First-principles data

Crystal; Space group; System; lab value; Method; Remark; Result
Ti3CrSe6S2; C2/m, monoclinic; -; -; r²SCAN+rVV10; -; "mass per unit volume 4.85 g cm⁻³; energy relative to competing phases 29 meV atom⁻¹; energy of cohesion 4.59 eV/atom; density of states at the Fermi level 0.26 per eV per atom"
millerite (nickel sulphide); -; -; -; DFT-r2SCAN; -; "modulus of rigidity 64 GPa; elastic modulus 151 GPa"
barium manganese arsenide; I4/mmm, tetragonal; -; ordered moment = 3.88 μB (tetragonal ThCr2Si2-type, for Mn, 10 K, neutron powder diffraction); DFT-r2SCAN; -; "site magnetic moment (max.) 3.94 μ_B; net magnetization 0.00 T; ferromagnetic stabilization energy relative to the lowest competing magnetic order -441 meV per magnetic atom"
LiSiBO4; I-4, tetragonal; -; -; G0W0 with the Bethe-Salpeter equation (from r²SCAN); -; "G0W0-BSE energy of the first direct exciton 9.61 eV; calculated exciton binding energy included in the optical gap 1.23 eV"
SnPb2RbCs3Si; Cc, monoclinic; -; -; r²SCAN+rVV10; -; "modulus of rigidity 5 GPa; elastic modulus 14 GPa"
MoHf2O7; P-1, triclinic; -; -; r²SCAN+rVV10; -; calculated energy band gap 2.87 eV
PtNiFe2; P4/mmm, tetragonal; (102)-oriented surface; -; DFT-r2SCAN; -; electron work function 4.72 eV
Au5BO4; P1; -; -; DFT-r2SCAN; -; formation enthalpy -0.63 eV/atom
Ta2ON2; R-3m, rhombohedral; -; -; DFT-r2SCAN; the magnetic order is undecided; "site magnetic moment (max.) 0.08 μ_B; net magnetization 0.03 T; magnitude of the spin polarisation P at the Fermi energy 15 %; ferromagnetic stabilization energy relative to the lowest competing magnetic order 1 meV per magnetic atom"
magnesium thiochromite; C2/m, monoclinic; -; -; r²SCAN+rVV10; -; calculated energy band gap 1.75 eV
Nd2Pd3Sb4; P63/mcm; -; -; r²SCAN+rVV10; -; "mass per unit volume 8.39 g cm⁻³; energy relative to competing phases 150 meV atom⁻¹; density of states at the Fermi level 0.23 per eV per atom"
Ga4AgP3Se2; R3m, rhombohedral; -; -; r²SCAN+rVV10; -; formation enthalpy -0.41 eV/atom
GaMn3V4; Im-3m, cubic; -; -; DFT-r2SCAN; -; net magnetic moment μ 0.05 μB/atom
Be7B2C3; P63mc; -; -; r²SCANh; -; atomic volume 6.9 Å³/atom
indium orthovanadate; Pnc2, orthorhombic; -; -; DFT-r2SCAN; -; "modulus of rigidity 53 GPa; elastic modulus 142 GPa"
ZnSnSiO5; P21/c; -; -; r²SCAN+rVV10; -; net magnetic moment μ 0.00 μB/atom
FeTi3N; Pm-3m, cubic; -; -; DFT-r2SCAN; -; atomic volume 13.5 Å³/atom
AlFe2C; R-3m, rhombohedral; -; -; DFT-PBEsol; -; "modulus of rigidity 77 GPa; elastic modulus 203 GPa"
WB6; Pmmm, orthorhombic; -; -; DFT-r2SCAN; -; formation enthalpy 0.10 eV/atom
V3Se5; C2/c, monoclinic; -; -; r²SCAN+rVV10; -; formation enthalpy -0.91 eV/atom
Au6Ag3Ra2; R-3c, rhombohedral; nonmagnetic calculation; -; DFT-r2SCAN; -; "mass per unit volume 12.41 g cm⁻³; energy of cohesion 3.35 eV/atom; density of states at the Fermi level 0.272 per eV per atom"
tantalum(III) nitride; P-6m2, hexagonal; -; TaN (hcp): Young's modulus = 575.6 GPa; DFT-PBEsol; -; "modulus of rigidity 249 GPa; elastic modulus 609 GPa"
Zn2ScGe3; R-3m, rhombohedral; -; -; DFT-r2SCAN; -; atomic volume 19.4 Å³/atom
HfLi2TeO6; R3, rhombohedral; -; -; r²SCAN+rVV10; -; bulk modulus B0 142 GPa
Co2Ni4Ge3; Pnma; -; -; DFT-r2SCAN; -; net magnetic moment μ 0.00 μB/atom
NiBa2As2; P2_1/c, monoclinic; -; -; DFT-r2SCAN; -; "mass per unit volume 5.43 g cm⁻³; energy relative to competing phases 33 meV atom⁻¹; energy of cohesion 3.93 eV/atom; density of states at the Fermi level 0.25 per eV per atom"
FeZr2N; P6_3/mmc, hexagonal; double counting: fixed, bands: pbesol, kelvin: 600; -; PBEsol+DMFT at 600 K with a fixed double counting; -; magnetic-ion character at the poorer band edge in DMFT, set to 0 if gapless or if a wide band determines the gap 0.00 %
Ni2FeRe; Pmma, orthorhombic; -; -; DFT-r2SCAN; -; "site magnetic moment (max.) 3.15 μ_B; net magnetization 0.59 T; magnitude of the spin polarisation P at the Fermi energy 18 %; ferromagnetic stabilization energy relative to the lowest competing magnetic order -35 meV per magnetic atom"
CaAl2O4; R-3m; -; CaAl2O4 (P21/c): formation enthalpy = -2326.3 kJ/mol (298.15 K); DFT-r2SCAN; -; formation enthalpy -3.13 eV/atom
NbGaCoO6; Pc, monoclinic; -; -; r²SCAN+U; -; formation enthalpy -2.04 eV/atom
GaMn2ScGe; I4mm, tetragonal; -; -; DFT-r2SCAN; -; net magnetic moment μ 0.00 μB/atom
Cu2SrF6; C2/c, monoclinic; -; -; DFT-r2SCAN; -; formation enthalpy -2.64 eV/atom